DFT results

Crystal & Symmetry & Case & Theory & Remark & Result & experiment \\
\hline
MgCdAl4O8 & F-43m & +3% biaxial strain in the (001) plane, other dimensions held & DFT-PBE & - & ⟨d$_{NN}$⟩ 1.979 Å; shortest Cd nearest-neighbour distance 2.142 Å; longest center-to-vertex distance in the Cd coordination polyhedron 2.142 Å & - \\
NbWSe4 & - & sheet & DFT-r2SCAN & - & N(E) within ~0.2 eV of E$_F$ 0.514 states/eV per atom & - \\
ordered MgHf$_{0.5}$Ti$_{0.5}$O$_3$ & #25 & - & DFT-PBE & - & calculated direct gap E$_g$,dir 3.097 eV & - \\
ordered ScSbSe$_{0.5}$Te$_{2.5}$ & #8 & - & PET-MAD-S 1.6 (machine-learned potential) & doubtful: it includes the strain energy of another functional's geometry & heat of formation -0.7 eV per atom & - \\
Mo$_6$NiSe$_8$ & #148 & - & DFT-PBE & - & N(E) within ~0.4 eV of E$_F$ 0.765 states/eV per atom; spin polarization near the Fermi level -17.39 %; largest on-site spin moment 0.474 Bohr magnetons & - \\
ordered Ge$_{0.125}$Si$_{0.875}$ & #25 & +4.5% shear strain between [100] and [010] & GFN1-xTB (tight binding) & without LO-TO splitting & highest Γ-point phonon frequency 442 cm^-1 & - \\
ordered CuIn$_{0.5}$Ga$_{0.5}$O$_2$ & #51 & +3% uniaxial strain along [001] & DFT-PBE & doubtful: the gap is so narrow that the bands may be inverted & effective mass of electrons 0.45 m0 & - \\
GeO$_2$ & #92 & at 6 GPa & PW91 & - & ΔH relative to P6222 -161.8 meV per atom & - \\
HfSiO$_4$ & #47 & at 5 GPa & DFT-PBEsol & - & calculated band-gap energy 1.9 eV & HfSiO4 (amorphous) at ambient pressure: band gap 6.0 eV \\
wurtzite GaSb & P63mc & +2% biaxial strain in the (10-10) plane & PBEsol+D3(BJ) & - & elastic strain energy 7.568 meV per atom; average in-plane normal stress (+ tensile, − compressive) 2.206 GPa & - \\
CdZnSiO$_4$ & #74 & - & HSE06@PBE & - & calculated band-gap energy 2.8 eV & - \\
InGaS$_3$ & #161 & - & DFT (LDA) & doubtful: it includes the strain energy of another functional's geometry & heat of formation -0.7 eV per atom & - \\
Cr2AlNbSe6 & R3, no. 146 & +1.5% biaxial strain in the (0001) plane & DFT-PBEsol & - & cell parameter a 6.451 Å; c-axis lattice parameter 16.54 Å; crystal density 5.829 g/cm3; ⟨d$_{NN}$⟩ 2.507 Å; shortest Se nearest-neighbour distance 2.488 Å; longest center-to-vertex distance in the Se coordination polyhedron 2.645 Å & - \\
CaF2-type CoSi$_2$ & - & +2% uniaxial strain along [111], other dimensions held & DFT-r2SCAN & - & N(E) within ~0.2 eV of E$_F$ 0.342 states/eV per atom; ⟨v$_F$⟩ 7.567 10⁵ m/s & - \\
BC8 Ge & - & at 2 GPa & GFN1-xTB (tight binding) & without LO-TO splitting & highest Γ-point phonon frequency 230 cm^-1 & Ge (Fd-3m): highest zone-centre phonon 300 cm⁻¹ (at room temperature, by Raman spectroscopy, on intrinsic Ge) \\
NaMnVF6 & P42nm & +1% biaxial strain in the (001) plane, other dimensions held & DFT (LDA) & - & calculated band-gap energy 0.0 eV & - \\
CaCu2P2 & I4/mmm & - & TPSS & doubtful: it includes the strain energy of another functional's geometry & heat of formation -0.5 eV per atom & - \\
NaNO$_2$ & #44 & - & PBEsol+D3 & - & effective mass of electrons 2.83 m0 & - \\
Cu$_2$FeSnS$_4$ & #121 & - & DFT-r2SCAN & - & largest on-site spin moment 3.334 Bohr magnetons & - \\
cubic K$_3$Sb & - & at 4 GPa & DFT-PBE & - & frequency of the lowest Γ-point optical mode (negative values denote imaginary frequencies) 89.38 cm^-1 & - \\
FeP & #194 & - & DFT-PBEsol & without LO-TO splitting & highest Γ-point phonon frequency 371 cm^-1 & - \\
Zr$_4$C$_3$N & #166 & - & DFT-PBE & - & mean atomic volume 13 Å^3/atom & - \\
TiBr$_4$ & #15 & -2.4% biaxial strain in the (001) plane & r2SCAN+D3(BJ) & - & direction-averaged hole mass m$_h$ (harmonic mean) 0.906 m0; elastic strain energy 3.569 meV per atom; average in-plane normal stress (+ tensile, − compressive) -0.754 GPa & - \\
In$_4$AuSb$_5$ & #160 & on the lattice of In4GaSb5 & DFT-PBE & - & ⟨d$_{NN}$⟩ 2.824 Å; mean Au-site bond distance (CN = 4) 2.745 Å & - \\
NaLuO$_2$ & #141 & - & HSE06@PBE & - & calculated band-gap energy 5.9 eV & - \\
lanarkite-type Pb$_2$MoO$_5$ & - & +2% uniaxial strain along [010] & DFT-r2SCAN & - & mean atomic volume 18 Å^3/atom & unstrained Pb2MoO5 (C2/m): volume 16.98 Å³/atom (diffraction) \\
CoPtGeSi & #6 & - & PET-OMat-S (machine-learned potential) & - & heat of formation -0.4 eV per atom & - \\
Zr$_6$FeTe$_2$ & #189 & - & AM05 & - & N(E) within ~0.2 eV of E$_F$ 0.820 states/eV per atom & - \\
LuInGa2O6 & P-3m1 & - & SevenNet-l3i5 (machine-learned potential) & - & mean atomic volume 12 Å^3/atom & - \\
Mo$_4$InSe$_8$ & #216 & - & DFT-PBE & - & largest on-site spin moment 0.000 Bohr magnetons & - \\
NbMoN$_2$ & #164 & - & DFT-PBEsol & - & mean atomic volume 10 Å^3/atom & - \\
Si$_5$C$_3$ & #8 & +2.25% shear strain between [001] and [010] & SCAN & - & N(E) within ~0.2 eV of E$_F$ 0.100 states/eV per atom & - \\